Simulation summary

tetragonal Al$_2$NbPt (P4/mmm) / SCAN (remark: doubtful: it relaxed to a cell whose proportions differ from the given one's by over 8%) / volume 15.3 Å³/atom
trigonal CdF$_6$NaRb (P312) / LDA (remark: doubtful: it relaxed to a cell whose proportions differ from the given one's by over 8%) / volume 17.0 Å³/atom
AlIn5N6 (R3) / PET-OMAD-S (machine-learned potential) / volume 14.5 Å³/atom
orthorhombic Au$_2$CuPt (Cmmm) / MS-PBEl / volume 15.2 Å³/atom
HgCd3S4 (R3m) / Stillinger-Weber (force field) / volume 24.9 Å³/atom
monoclinic H$_3$Li$_3$N$_2$ (Pm) / PBEsol / volume 8.0 Å³/atom
trigonal N$_3$V$_5$W (P3m1) / r2SCAN+SOC / volume 10.7 Å³/atom
orthorhombic Cd$_2$HgMgTe$_4$ (Pmm2) / HSE06 / volume 34.9 Å³/atom
tetragonal Al$_2$FeIr$_2$PdTi$_2$ (P$\bar{4}$m2), biaxial ε$_∥$ = +1%, (001) plane / r2SCAN / volume 14.0 Å³/atom
K2NbAsO6 (Fm-3m) / r2SCAN / volume 11.4 Å³/atom
rhombohedral Al$_2$As$_4$In$_3$N (R3m) / GFN1-xTB (tight binding) / volume 22.2 Å³/atom
Li2InGaSe2Te2 (C2) / r2SCAN / volume 28.1 Å³/atom
monoclinic Br$_2$S$_2$Zr (C2/m), biaxial ε$_∥$ = -1%, (001) plane / rVV10 / volume 26.3 Å³/atom
orthorhombic CaY$_3$ (Pmm2) / r2SCAN / volume 34.9 Å³/atom
GeSe2 (I-42d) / PBEsol / volume 26.8 Å³/atom
trigonal GaO$_6$ScW (P$\bar{3}$1c) / PBEsol / volume 10.8 Å³/atom
orthorhombic Ca$_2$NiRhZn (Imm2), at a pressure of 6 GPa / HSE06 / volume 18.4 Å³/atom
monoclinic CaSn$_2$SrTe$_4$ (P2/m) / r2SCAN+SOC / volume 34.2 Å³/atom
rhombohedral AlO$_6$ScY$_2$ (R$\bar{3}$) / r2SCAN+rVV10 / volume 11.2 Å³/atom
monoclinic Br$_4$GeK$_2$ (C2/m), biaxial ε$_∥$ = -1%, (001) plane / r2SCAN / volume 31.6 Å³/atom
Ba3CaSbTe2Cl (Immm) / r2SCAN / volume 39.8 Å³/atom
rhombohedral La$_2$O$_3$ (lanthana) (R$\bar{3}$c) / r2SCAN / volume 17.6 Å³/atom [observed: La2O3 (Ia-3): volume 18.62 Å³/atom (diffraction)]
orthorhombic AlGa$_2$N$_2$P (Imm2) / HSE06 / volume 13.7 Å³/atom
rhombohedral As$_3$Ga$_4$InP$_2$ (R3m), at a pressure of 1 GPa / GFN1-xTB (tight binding) / volume 23.3 Å³/atom